{"formula": "Au5MnSb", "sg": "P4/mmm", "xc": "MACE-MPA-0 (machine-learned potential)", "E_form [eV atom⁻¹]": -0.01}
{"formula": "ZnNi3Hf4", "sg": "P4/mmm", "xc": "LDA", "remark": "doubtful: it includes the strain energy of another functional's geometry", "E_form [eV atom⁻¹]": -0.37}
{"formula": "Sn3Si4C5", "sg": "P3m1", "xc": "MACE-MPA-0 (machine-learned potential)", "E_form [eV atom⁻¹]": 0.78}
{"formula": "C8H5ClAs4", "sg": "P-1", "xc": "LDA", "remark": "doubtful: it includes the strain energy of another functional's geometry", "E_form [eV atom⁻¹]": 0.38}
{"formula": "Sc5In2N7", "sg": "C2/m", "case": "C2/m order with 38% unlike pairs", "xc": "r²SCAN+rVV10", "remark": "doubtful: it includes the strain energy of another functional's geometry", "E_form [eV atom⁻¹]": -1.62}
{"formula": "NbCaSr2O6", "sg": "C2/m", "xc": "PBEsol", "E_form [eV atom⁻¹]": -2.81}
{"formula": "NbAl2LiO6", "sg": "R3", "xc": "HSE06", "E_form [eV atom⁻¹]": -2.87}
{"formula": "molybdenum diselenide", "sg": "C2/m", "xc": "optB88-vdW", "remark": "doubtful: it includes the strain energy of another functional's geometry", "E_form [eV atom⁻¹]": -0.56, "experiment": "MoSe2 (P63/mmc): formation enthalpy = -234.2 kJ/mol, or -0.8091 eV/atom (powder, 298.15 K, fluorine-combustion calorimetry)"}
{"formula": "In6AlSb7", "sg": "R3", "xc": "SevenNet-0+D3(BJ) (machine-learned potential)", "E_form [eV atom⁻¹]": -0.04}
{"formula": "BaPbMo2O8", "sg": "I-4", "xc": "r2SCAN", "E_form [eV atom⁻¹]": -2.41}
{"formula": "FeNiSb2O8", "sg": "Cmmm", "xc": "r2SCAN", "E_form [eV atom⁻¹]": -1.46}
{"formula": "W2SSeTe2", "sg": "P3m1", "xc": "r2SCAN", "remark": "doubtful: it includes the strain energy of another functional's geometry", "E_form [eV atom⁻¹]": -0.35}
{"formula": "Au2Nb5", "sg": "I4/mmm", "xc": "PET-OMat-S (machine-learned potential)", "E_form [eV atom⁻¹]": -0.10}
{"formula": "LaGeBi2", "sg": "P4/mmm", "xc": "PBEsol", "E_form [eV atom⁻¹]": -0.51}
{"formula": "Nb2Au4Cd3", "sg": "P-3m1", "xc": "r2SCAN", "E_form [eV atom⁻¹]": 0.00}
{"formula": "Pd6In", "sg": "R-3", "xc": "HSE06", "E_form [eV atom⁻¹]": -0.25}